First-principles data

compound  symmetry  system  method  remark  result  experiment
elementary step Al(CH3)* + * → Al* + CH3* on RuAl(110) (Al/Ru termination)  -  -  optB88-vdW//rev-vdW-DF2  the same calculation in rev-vdW-DF2 missed its lab check  energy barrier for the surface reaction from the adsorbed initial state 0.94 eV  -
a-In-Zn-O (cation ratio In:Zn = 2:1)  -  O atom (bonded to 2 In and 1 Zn; 3.69 Å from the defect) at an O vacancy (charge 0; the missing O was bonded to 3 In; nearest metals In at 1.6 Å, In at 2.0 Å, In at 2.1 Å, Zn at 3.6 Å and Zn at 3.6 Å)  LAK on r2SCAN geometries  such values missed their lab check; a learned potential made the glass  ¹⁷O quadrupole coupling constant (C_Q) 2.78 MHz  -
aqueous acid attack by H3O⁺ on cluster-modeled TiO2 (TiF3-OTi(OH)3) with hydrolytic Ti-O bond rupture  -  microsolvated by 3 additional H2O, c(etchant) = 1 mol/L, bond hydrolysis  r2SCAN-D4/SMD//B3LYP-D4  this method missed its lab check; includes the metal's uptake of water; the metal may hold too few waters; forms with a further bridge, which can be much lower, were left out  ΔG(separated reactants → reactant complex) at 25 °C -46.3 kJ/mol; transition-state Gibbs energy with respect to the separated reactants (Ti–O scission, 25 °C) 15.6 kJ/mol; Gibbs free energy change from the separated reactants to the product complex at 25 °C -3.8 kJ/mol  -
a-Si3N4 with coverages of 4.3 nm⁻² for F and 4.3 nm⁻² for NH  -  etch step (*N)3SiF + FNO(g) → (*N)2SiF2 + *N(NO) (FNO breaking the Si-N back bond), reacting Si: initial d(Si-F) = 1.58 Å, d(Si-N) = 1.73, 1.77, 1.80 Å, 1.77 Å bond broken, 1.16 nm² supercell  r2SCAN+rVV10  not checked against measurements; its edge-sharing tetrahedra may be unusually reactive; one patch of a glass that a learned potential made; one site of one small amorphous model; the surface is metastable, as it has a lower form  energy change on forming the product from the separated reactants -1.29 eV  -
gas-phase dissociative electron attachment e⁻ + RhCp(CO)(thf) → RhCp(CO)⁻ + THF  -  thf: tetrahydrofuran  PBE0-D3(BJ)//ωB97X-D3(BJ)  not checked against measurements  thermodynamic threshold energy at 0 K -0.55 eV  -
shorted capacitor of tetragonal (P42/nmc) ZrO2 (100) between RuAl(110) electrodes  -  8 cation planes thick, clamped to the polar phase's lattice, pseudocubic indices, fourfold axis in the plane along the polar phase's long axis, CsCl-type RuAl strained to fit the film, abrupt single-domain model  r2SCAN+rVV10  the same calculation in HSE06 missed its lab check  n-type Schottky barrier height ΦBn (mean of the two interfaces) 1.14 eV; (Φp,top + Φp,bottom)/2 3.49 eV  -
4H-silicon carbide  -  niobium-on-silicon substitution, 4H polytype, charge 0, spin 1/2, on the quasi-cubic site of Si, about C1 symmetry, nucleus: Si with 4 C at 1.86 to 1.91 Å, 3.03 Å from the atom with the most spin  r2SCAN on HSE06 geometries  not fully relaxed; the isotropic part lacks core polarization  ²⁹Si isotropic hyperfine coupling constant -62.6 MHz; ²⁹Si anisotropic HFCC A_aniso (A∥ = A_iso + 2A_aniso) -1.73 MHz  -
gaseous MoO2Cl(OH)  -  name: chloro(hydroxo)dioxomolybdenum  binary-encounter-Bethe (BEB) theory on G0W0 levels//ωB97X-D3(BJ)  not checked against measurements  total electron-impact ionization cross section at the peak 12.3 Å²; electron energy at the ionization cross section maximum 88 eV  -
amorphous Si52N56H16 (a model of Si-rich SiN:H at 13 at.% H concentration)  -  one He atom, at one cell's bottleneck, in a ring of 9 Si and 5 N atoms, centred 1.33 Å from the nearest atom of the undisturbed glass, closest contact He to H 1.87 Å  transition-state theory on r2SCAN+rVV10  not checked against measurements; the glass is a bond-switching model; uncertain by an order of magnitude or more; a real film may be far more permeable  log10 of that cell's dilute-gas permeability in mol/(m s Pa) at 25 °C -30.6; log10 of that cell's dilute-gas permeability in mol/(m s Pa) at 200 °C -24.2; log10 of that cell's dilute-gas permeability in mol/(m s Pa) at 400 °C -21.0  -
iridium monosilicide (IrSi)  Pnma, orthorhombic  (010) surface, MnP-type structure, axes b < a < c, 16.3 Å slab, relaxed in the 1×1 cell, cut between atomic planes 1.63 Å apart, with Ir and Si outermost on both sides  r2SCAN meta-GGA  r2SCAN probably overstates the clean faces' magnetism  workfunction 4.95 eV  IrSi (Pnma): work function = 5.08 eV (photoemission in UHV)
wurtzite GaN  P63mc  Li on Ga's site next to Sc on Ga's site, net spin 1 μB at charge -1 and 0 μB at charge -2  DD-r2SCAN  -  double acceptor level (1-/2-) above Ev 1.42 eV; double acceptor level (1-/2-) below Ec 2.27 eV  -
the gas-phase protolysis Ta(CH3)3Cl2 + N2H4 → Ta(NH2NH)(CH3)3Cl + HCl  -  -  r2SCAN-D4//ωB97X-D3(BJ)  the same calculation in ωB97M-V missed its lab check on activation energies; one step's saddle wasn't found in DFT  enthalpy of the singlet transition state for step 2 of 2 relative to the separated reactants at 298 K -17.6 kJ/mol  -
dinickel silicide (Ni2Si)  Pnma, orthorhombic  gallium diffusing interstitially, lattice constants ordered as b < a < c  r2SCAN meta-GGA  not checked against measurements  ΔE (true interstitial − most stable form, on a host atom's site) 0.99 eV  -
uncovered In0.5Ga0.5As (110) crystal face  -  etch step *GaBr + HBr(g) → *GaBr-Br + H (on 1 As), where Br is shared with Ga (HBr splitting its H-Br bond; once the site has reacted with 1 HBr), 1.46 nm² surface cell  r2SCAN+rVV10  the alloy is an ordered stand-in; the molecule first splits at other atoms; the saddle covers only a later part of the step  zero-point correction to the activation barrier (from the start of the path) -0.01 eV; zero-point energy correction to the TS energy with respect to the isolated reactants 0.05 eV  -
amorphous Ga-Zn oxide (Ga:Zn = 1:2)  -  Zn atom (bonded to 4 O; 3.15 Å from the defect) at interstitial H (charge -1; as H on metal; nearest metals Zn at 1.6 Å, Zn at 1.7 Å, Zn at 2.9 Å, Zn at 3.1 Å and Ga at 3.2 Å)  r2SCAN meta-GGA  not checked against measurements; a learned potential made the glass; usually not the lowest form at this charge; without the cell's charged background, about 0.2 eV higher per unit of positive charge; with the core hole its sign may differ  Zn 1s BE shift (initial state only) vs. mean Zn BE of the defect-free film 0.03 eV; Zn 1s binding energy shift in the initial-state approximation, relative to the same atom without the defect 0.06 eV  -
nitrogen vacancy (V_N) in the vicinity of the Si3N4/GaN(1-100) interface  -  at a depth of 5.2 Å in amorphous Si3N4 from interface 2, 3-fold coordinated by Si  HSE06 hybrid DFT  one site in one model; one charge is only metastable; this method missed its lab check; includes rebonding  vertical transition level relative to the valence band maximum of GaN, q = -1 → 0 1.82 eV; structural relaxation energy after vertical charging, q = -1 to q = 0 2.01 eV; 1D configuration coordinate offset ΔQ, charge states 0/-1 8.8 amu^½ Å  -
w-ZnS:Ca with Ca at 41.7% of cation sites  -  σ = 0, single SQS configuration, Zn28Ca20S48  r2SCAN+rVV10  -  average Born effective charge of Zn perpendicular to the c axis 1.97 e; mean Z*zz of Zn (z ∥ c) 1.97 e; average Born effective charge of Ca perpendicular to the c axis 2.11 e; mean Z*zz of Ca (z ∥ c) 2.43 e; average Born effective charge of S perpendicular to the c axis -2.02 e; mean Z*zz of S (z ∥ c) -2.16 e  -
amorphous Si2N2O with 1.7 NH2, 3.4 OH and 3.4 NH per nm², after adsorbing 0.8 HF per nm²  -  removal of one surface atom as NH3(g), 1.18 nm² surface cell  HSE06//r2SCAN+rVV10  not checked against measurements; a rebuilt layer, which a real surface needn't reach; an upper bound; one patch of a glass that a learned potential made; the starting surface has a lower form  energy cost of removal at the easiest site found, with any ligands abstracted from the surface 4.42 eV  -
a-Ga-Zn-O (cation ratio Ga:Zn = 2:1)  -  14 non-hydroxyl O atoms (those within 4 Å of the defect) at interstitial H (charge +1; as a hydroxyl; nearest metals Ga at 2.3 Å, Zn at 2.6 Å, Zn at 2.6 Å, Ga at 3.1 Å and Zn at 3.1 Å)  r2SCAN meta-GGA  not checked against measurements; a learned potential made the glass; without the cell's charged background, about 0.2 eV higher per unit of positive charge  mean initial-state O 1s core-level shift (CLS) in binding energy vs. the same atoms without the defect 0.06 eV  -
the reactant complex of the gas-phase abstraction Ir(acac)(cod) + CH3 → Ir(CH3C(O)CHC(CH2)O)(cod) + CH4  -  doublet; acac: acetylacetonate, cod: 1,5-cyclooctadiene  ωB97X-D3(BJ)  -  relative entropy at 298 K and 1 bar (vs. separated reactants) -148.3 J/(mol K); Ir–C bond length (additional bond between the reactants) 2.15 Å; Mayer bond order of the additional Ir–C bond between the two reactants 0.91; total Hirshfeld charge of the reactant 1 fragment 0.15 e; total spin population on the atoms of the first reactant 0.79  -
amorphous In-Ga-Zn oxide (In:Ga:Zn = 1:4:1)  -  O atom (bonded to 1 In and 2 Ga; 3.87 Å from the defect) at an O vacancy (charge +2; the missing O was bonded to 3 Ga; nearest metals Ga at 2.4 Å, Ga at 2.7 Å, Ga at 2.9 Å, Ga at 3.3 Å and Ga at 3.5 Å)  r2SCAN meta-GGA  such values missed their lab check; a learned potential made the glass  ¹⁷O quadrupole coupling constant (C_Q) 3.15 MHz; ηQ 0.71  -
polar orthorhombic (Pca21) Hf0.5Zr0.5O2 with K on 6.25% of the cation sites and compensating vacancies on 4.69% of the O sites  -  stress-free, one quasi-random Hf15Zr15K2O61 cell  r2SCAN+rVV10  a more distorted form of the stress-free polar phase is lower  average Bader charge of K 0.81 e; average Bader charge of Hf 2.72 e; average Bader charge of Zr 2.67 e; average Bader charge of O -1.35 e  -
amorphous Ta50C25N25 with one Ta atom replaced by Bi  -  avg. over sites  r2SCAN meta-GGA  not checked against measurements; a learned potential made the glass; only 1 site gave a value; sites were chosen for an easy hop of the host's atom  Em (hop into adjacent Ta vacancy) 0.13 eV  -
bismuth oxyselenide (Bi2O2Se)  I4/mmm, tetragonal  cleavage along the (101) plane, anti-ThCr2Si2-type structure, cut between atomic planes 1.10 Å apart, with Bi outermost on both sides  r2SCAN meta-GGA  on a k-mesh that may miss the band edges  calculated Eg (rigid opening δ = 1.4 Å) 0.58 eV; calculated Eg (rigid opening δ = 1.9 Å) 0.63 eV; calculated Eg (rigid opening δ = 2.6 Å) 0.71 eV; calculated Eg (rigid opening δ = 3.6 Å) 0.78 eV  -
gas-phase dissociative electron attachment e⁻ + Ni(OH)(iPr-amd) → Ni(OH)⁻ + iPr-amd  -  iPr-amd: N,N'-diisopropylacetamidinato  r2SCAN-D4//ωB97X-D3(BJ)  not checked against measurements; a ground state's spin is unsure  thermodynamic threshold energy at 0 K 2.71 eV  -
α-cristobalite SiO2(101) with 4.9 NH2 per nm²  -  Cl atom (no bond to the surface; accepting 3 H bonds from N) of reacted HCl (split into Cl (with no bond to the surface) and H (on N)), coverage 0.61 per nm²  r2SCAN on r2SCAN+rVV10 geometries  one of several forms of this termination; the surface is metastable, as it has a lower form; other products may be lower  ground-state Bader charge of Cl -0.77 e; Bader charge of Cl with the core hole (hole charge included) 0.05 e; extra electrons in the adsorbate's Bader volumes with the core hole relative to the ground state (overestimate of charge transfer) 0.18  -
amorphous In-Ga oxide (In:Ga = 1:5)  -  O atom (bonded to 3 Ga; 3.15 Å from the defect) at an O vacancy with two H 3.9 and 4.1 Å away (charge 0; as two H on metals; the missing O was bonded to 3 Ga; the metals nearest to the vacant site are Ga at 2.1 Å, Ga at 2.1 Å, Ga at 2.8 Å, Ga at 2.9 Å and Ga at 2.9 Å)  r2SCAN meta-GGA  such values missed their lab check; a learned potential made the glass; includes a lasting rearrangement of the glass  ¹⁷O quadrupole coupling constant (C_Q) 5.08 MHz; ηQ 0.74  -
amorphous Ga-Zn oxide (Ga:Zn = 1:5)  -  O atom (bonded to 4 Zn; 3.84 Å from the defect) at interstitial H (charge +1; as a hydroxyl; nearest metals Zn at 2.4 Å, Zn at 2.4 Å, Zn at 2.5 Å, Zn at 2.5 Å and Zn at 2.7 Å)  r2SCAN meta-GGA  such values missed their lab check; a learned potential made the glass  ¹⁷O quadrupole coupling constant (C_Q) 1.43 MHz; ηQ 0.54  -
aluminum nitride (AlN)  -  lithium–vacancy defect pair (Li_Al–V_N), charge 0, spin 1/2, about Cs symmetry, nucleus: Al with 3 N at 1.82 to 1.84 Å, 3.45 Å from the atom with the most spin  HSE06 hybrid DFT  the isotropic part lacks core polarization  isotropic component of the aluminum-27 hyperfine interaction 8.72 MHz; axial part b of the aluminum-27 hyperfine interaction (A∥ = A_iso + 2b) 7.85 MHz  -
amorphous In-Ga-Zn oxide (In:Ga:Zn = 2:1:3)  -  In atom (bonded to 5 O at 2.09 to 2.32 Å), defect-free, quenched sample 3  LAK on r2SCAN geometries  such values missed their lab check, which had only other elements; a learned potential made the glass  ¹¹⁵In quadrupole coupling C_Q (eQV_zz/h) -167 MHz  -
amorphous InGaZnO4 with 6.9 OH per nm²  -  band of the C-C stretch of CH3 bonded to C (mixed with the rock of CH3 bonded to C; antisymmetric N-C stretch of CH2 bonded to C and N; the higher in wavenumber of 2 such; one mode per cell) at the reacting site before the step O-H* + O-SiH2(NEt2)* → (O)2SiH2* + HNEt2 (earlier: SiH2(NEt2)2 binds at O-H and loses NEt2 as HNEt2), 1.2 nm² cell  r2SCAN+rVV10  one small patch, and a learned potential made the glass  average interatomic distance in the bonds that stretch 1.521 Å; Cartesian force constant of the bonded pair projected onto the bond axis 18.3 eV/Å²; relative weight of the specified vibration in the band 48 %  -
reaction Ni(CH2CHCH2)(Cp)* → Ni(cyclo[CCHCHCHCH])(CH2CHCH2)* + H* on Ni/Si-terminated NiSi(111) precovered with 2.6 Si per nm²  -  surface cell area 1.16 nm²  RPBE//rev-vdW-DF2  it binds differently on the clean surface  transition-state destabilisation relative to the clean surface, both energies referenced to the gas (positive = less stable) 0.34 eV  -